According to DFT (PBE), Al₃AgSn (Cm) has a density of states within about 0.2 eV of the Fermi level of 0.395 states/eV per atom.
At the DFT (PBEsol) level, TiO2-II (Pbcn) shows a calculated band gap of 2.66 eV. Experimentally, TiO2 (Pbcn) has a band gap of 3.18 eV (powder, nanostructure, valence-loss EELS and UV-VIS diffuse reflectance).
According to MACE-MPA-0 (machine-learned potential), tungsten disilicide (WSi₂) (P6/mmm) has a formation energy of 0.30 eV per atom. In the lab, WSi2 (I4/mmm) shows a formation enthalpy of -0.32043 eV/atom (298 K).
At the DFT (PBEsol) level, L10 NiFe (+1.5% biaxial strain parallel to (100)) shows a lowest optical phonon at the zone centre (negative if imaginary) of 200.3 cm⁻¹.
At the DFT (PBEsol) level, EuGeN₂ (P3m1) shows a calculated band gap of 0.00 eV.
According to DFT (r2SCAN), Al₂Pd₃ (Fmmm) has a volume of 14.3 Å³ per atom.
According to PET-OMat-S (machine-learned potential), HfZrN₂ (P4/mmm) has a formation energy of -1.81 eV per atom.
According to DFT (PBE), Al₈P₃As₅ (Cm) (Cm atomic arrangement with 46% mixed pairs) has a formation energy of -0.53 eV per atom.
According to PET-OMAD-S (machine-learned potential), Cu₆ZnGe (P-6m2) (-0.8% biaxial strain parallel to (0001)) has an energy relative to the unstrained cell of 1.119 meV/atom and a mean in-plane stress, positive in tension of -1.864 GPa.
At the DFT (PBE) level, NbZrSi₂O₈ (I-4) shows a density of 5.184 g/cm³, a mean distance to the nearest neighbour of 1.752 Å, a lattice constant a of 4.767 Å, a lattice constant c of 10.38 Å and a mean distance from the Nb site to its 8 nearest neighbours of 2.186 Å.
At the PBEsol+U level, Sr₃MgCoO₆ (R-3c) (magnetic ordering: ferromagnetic) shows a magnetic moment of 0.45 μB per atom.
According to DFT (PBEsol), Sr₃ZrSn₂O₉ (Cmmm) (-1% biaxial strain parallel to (010)) has a longest distance from Sr to its first shell of neighbours of 2.958 Å and a strain normal to the (010) plane of 0.724 %.
At the optB88-vdW level, Na2YAuCl6 (Fm-3m) (at 6 GPa) shows a calculated band gap of 1.59 eV.
According to DFT (PBE), RbMnTe₂ (I-4m2) (+1.5% biaxial strain parallel to (001)) has a density of states within about 0.2 eV of the Fermi level of 0.435 states/eV per atom, a mean Fermi velocity of 3.773 10⁵ m/s, a spin polarisation near the Fermi level of 99.95 % and a largest spin moment on one atom of 3.674 μB.
According to rev-vdW-DF2, Nb₂SSe₂Te (P3m1) (lattice parameters set to Mo₂SSe₂Te values) has a density of states within about 0.2 eV of the Fermi level of 1.222 states/eV per atom.
According to DFT (PBEsol), Y₂GaAlO₆ (P-6m2) has a volume of 12.0 Å³ per atom.